| Compound | Symmetry | Theory | Calculated band gap [eV] | measured |
|---|---|---|---|---|
| Cd$_{2}$Si$_{2}$AsP$_{3}$ | C2, no. 5 | HSE06 | 1.92 | - |
| BiSeCl | P6$_{3}$mc, no. 186 | r2SCAN+D3(BJ) | 1.62 | - |
| 3R-CuGaO$_{2}$ | - | HSE06 | 2.41 | band gap = 2.55 eV (powder, optical absorption) |
| Ag$_{2}$AlBSe$_{4}$ | I-4, no. 82 | HSE06 | 2.44 | - |